Calculated properties

orthorhombic tridymite (SiO<sub>2</sub>) (space group C222<sub>1</sub>), ε<sub>biax</sub> = +1.6% in the (010) plane / HSE06 / cell length a: 5.124 angstrom / lattice parameter b: 8.850 angstrom / lattice parameter c: 8.490 angstrom / theoretical density: 2.073 g/cm³ / average nearest-neighbour interatomic distance: 1.606 angstrom / minimum first-shell coordination distance d<sub>min</sub> of Si: 1.604 angstrom; vs experimental value: SiO2 (C2221): a = 5.034, b = 8.755, c = 8.212 Å (diffraction, on the paper's own axes); unstrained SiO2 (α-tridymite, C2221): density 2.26 g/cm³ (natural mineral)
V2O5 (space group Pbam) / r2SCAN / cell length a: 4.864 angstrom / lattice parameter b: 12.11 angstrom / lattice parameter c: 3.231 angstrom / theoretical density: 3.174 g/cm³ / average nearest-neighbour interatomic distance: 1.697 angstrom / minimum first-shell coordination distance d<sub>min</sub> of O: 1.629 angstrom; vs experimental value: V2O5 (orthorhombic, Pmmn): density 3.35 g/cm³
C<sub>20</sub>Br<sub>14</sub>N<sub>4</sub> (space group P-1), at a pressure of 3 GPa / HSE06+D3 / cell length a: 8.229 angstrom / lattice parameter b: 8.318 angstrom / lattice parameter c: 10.92 angstrom / theoretical density: 3.658 g/cm³ / average nearest-neighbour interatomic distance: 1.544 angstrom
Ta2Ru4CoNi (space group P4/mmm), -2% uniaxial strain along [001] / r2SCAN / cell length a: 3.848 angstrom / lattice parameter c: 7.382 angstrom / theoretical density: 13.43 g/cm³ / average nearest-neighbour interatomic distance: 2.666 angstrom / minimum first-shell coordination distance d<sub>min</sub> of Co: 2.665 angstrom / largest Co–ligand distance in the first coordination shell: 2.721 angstrom